Simulation summary

Calculations on hexagonal CrN (P-62m, #189) with SevenNet-0 (machine-learned potential) (remark: without LO-TO splitting) yield a top optical phonon of 588 cm⁻¹. Experiment gives CrN (Fm-3m) a highest zone-centre phonon of 403 cm⁻¹ (film, 300 K, far-infrared ellipsometry).

Calculations on tetragonal Zr2SiGeO8 (I-4m2, #119) with r2SCAN (remark: without LO-TO splitting) yield a top optical phonon of 974 cm⁻¹.

With PET-OMat-S (machine-learned potential), we obtain for ZnNiP (F-43m) (remark: without LO-TO splitting) a top optical phonon of 268 cm⁻¹.

Calculations on MgWS4 (P2/c) (-3% biaxial strain in the (100) plane) with r2SCAN (remark: without LO-TO splitting) yield a top optical phonon of 463 cm⁻¹.